Calculated properties

We ran PBEsol on CrMo2Os6Si3 (Immm) (same cell size and shape as CrMo2Fe6Si3) and found that its magnetic moment is 0.10 μ_B/atom.
When CuAgCoBr4 (I-4) (ε_[110] = -1.5%, uniaxial) is calculated with HSE06, the magnetic moment is 0.43 μ_B/atom.
We ran PBEsol on ScPt2Ni (P4/mmm) and found that its magnetic moment is 0.11 μ_B/atom.
We ran MS1 on Fe2NiSi (Imm2) and found that its magnetic moment is 1.29 μ_B/atom. In the lab, Fe2NiSi (inverse Heusler, Hg2CuTi type, F-43m) shows a saturation moment per atom of 1.025 μB (SQUID magnetometry).
We ran HSEsol on nickel disulfide (Pa-3) (same cell size and shape as AgS2) and found that its magnetic moment is 0.67 μ_B/atom.
We ran HISS on Fe2CoIr6 (P-31m) and found that its magnetic moment is 0.99 μ_B/atom.
We ran r2SCAN on NdOs2Al2B (P4/mmm) and found that its magnetic moment is 0.57 μ_B/atom.
We ran LDA on MoS2 (R-3m) (on the lattice of HfS2) and found that its magnetic moment is 0.00 μ_B/atom.
We ran r2SCAN on MoZr2Se3Te3 (Cm) (remark: not the ground state) and found that its magnetic moment is 0.25 μ_B/atom.
When FePdP (P4/nmm) is calculated with LDA, the magnetic moment is 0.20 μ_B/atom.
We ran r2SCAN on MnCoNi4 (Pmm2) and found that its magnetic moment is 1.39 μ_B/atom.
We ran PBEsol+SOC on Sr2Co3O5 (Immm) and found that its magnetic moment is 0.70 μ_B/atom.
When FeIr3 (R-3m) is calculated with BLYP, the magnetic moment is 0.74 μ_B/atom.
When VReS3Se (P3m1) (same cell size and shape as WReS3Se) is calculated with r²SCAN+D3(BJ), the magnetic moment is 0.26 μ_B/atom.
When MnGe4 (Im-3m) is calculated with MVS, the magnetic moment is 0.76 μ_B/atom.
We ran optB88-vdW on MnZnSn (P4/nmm) (same cell size and shape as MnZnGe) and found that its magnetic moment is 0.71 μ_B/atom.
When Mn3Pb (Pm-3m) is calculated with AM05 (remark: not the ground state), the magnetic moment is 2.74 μ_B/atom.
We ran r²SCAN+rVV10 on MnGa2S4 (I-4) and found that its magnetic moment is 0.71 μ_B/atom.
We ran LAK on VRu2Si (Fm-3m) (pressurized to 7.5 GPa) (remark: not the ground state) and found that its magnetic moment is 0.25 μ_B/atom.
We ran PBEsol on Mn2Fe2PdPt (P2/m) (same cell size and shape as Mn2Fe2PdNi) (remark: doubtful) and found that its magnetic moment is 0.10 μ_B/atom.
When Mn2Co3Tl (Cmmm) is calculated with HISS (remark: doubtful: it relaxed to a cell whose proportions differ from the given one's by over 8%), the magnetic moment is 2.37 μ_B/atom.
We ran r2SCAN on Cs2KMoBr3F3 (Fmm2) and found that its magnetic moment is 0.30 μ_B/atom.
When V4SnN2Se (P-6m2) is calculated with PBEsol+SOC (remark: doubtful), the magnetic moment is 0.05 μ_B/atom.
When FeCo2In4 (I4/mmm) is calculated with HISS, the magnetic moment is 0.93 μ_B/atom.